Cu2PdSn [P4/mmm, no. 123] was studied in PET-OMAD-S (machine-learned potential), where its volume equals 14.4 Å3/atom. Within r²SCAN-L, TaAlN [P4/nmm, no. 129] is found to have a volume of 13.2 Å3/atom. MgCoMn3O8 [P63mc, no. 186] was studied in GGA-PBEsol (remark: not the ground state), where its volume equals 10.0 Å3/atom. orthorhombic tungsten monophosphide (-2% biaxial strain in the (010) plane) was studied in HSE, where its volume equals 14.0 Å3/atom. When unstrained WP (Pnma) is measured, the volume is 14.39 Å³/atom (diffraction).